| compound | space group | measured | method | formation energy from the elements [eV per atom] |
|---|---|---|---|---|
| KI | P6_3/mmc, #194 | KI (Fm-3m): formation enthalpy = -327.9 kJ/mol (compiled standard enthalpy) | DFT-r2SCAN | -1.64 |
| CaGaO(BO3) | Ccc2, #37 | - | DFT-r2SCAN | -2.71 |
| NaLu2HF6 | C2/m, #12 | - | DFT-HSE06 | -3.46 |
| Ti2ZnB2 | Cmmm, #65 | - | DFT-PBE | -0.72 |
| Cs2AuF5 | C2/m, #12 | - | DFT-r2SCAN | -2.14 |
| NiAs-type CrSb | - | formation enthalpy = -5.999 kJ/mol (powder, 298 K, high-temperature direct synthesis calorimetry) | DFT-r2SCAN | -0.15 |
| Sr2CoInO5 | Ima2 | - | DFT-r2SCAN | -2.21 |
| Nb3Ni4Sb4 | P-43m, #215 | - | DFT-r2SCAN | -0.24 |
| MoTc2Al2Ge4 | I4mm, #107 | - | DFT-r2SCAN | -0.32 |
| Ti4Ga3 | P6/mmm, #191 | - | DFT-r2SCAN | -0.48 |
| Ag2WO4 | Fddd, #70 | Ag2WO4 (phase not stated): formation enthalpy = -965.71 kJ/mol, or -1.4298 eV/atom | r²SCAN+rVV10 | -1.38 |
| SbXeF9 | P1 | - | DFT-r2SCAN | -1.62 |
| NaLuO2 | Fd-3m, #227 | - | r²SCAN+rVV10 | -3.11 |
| LaBN2 | R-3m, #166 | - | DFT-PBE | -1.27 |
| CaFeVO5 | P-1, #2 | - | DFT-r2SCAN | -2.57 |
| NaCo4S5 | R-3m, #166 | - | DFT-r2SCAN | -0.54 |